DFT results

According to HSE, AlBNP (P3m1) (at 10 GPa) has a calculated Eg of 1.97 eV.

According to HSE, LuKS2 (P-3m1, No. 164) has a calculated Eg of 3.46 eV. As measured, LuKS2 (R-3m) has an optical gap of 4.03 eV (at room temperature, by photoluminescence excitation, on Eu-doped single-crystalline platelets).

At the TASK level, TiS2 (C2/m) (on the lattice of ZrS2) shows a calculated Eg of 0.67 eV. As measured, unstrained TiS2 (C6, P-3m1) has an optical gap of 0.7 eV (298 K, Ti1+xS2, x near 0).

At the HSE level, Ba2HfPdO6 (Fm-3m) shows a calculated Eg of 2.89 eV.

At the HSE12s+SOC level, Cu3TiS4 (P-43m, No. 215) shows a calculated Eg of 0.00 eV.

According to optB88-vdW, Sb6S3Se2Te4 (Cm, No. 8) has a calculated Eg of 0.23 eV.

At the optB88-vdW level, Sn7Pd5 (I4mm, No. 107) (-1.5% [100] uniaxial strain) shows a calculated Eg of 0.00 eV.

At the GGA-PBEsol level, K2Ca2BiAs (P4mm) (-0.75% biaxial strain in the (001) plane) shows a calculated Eg of 1.03 eV.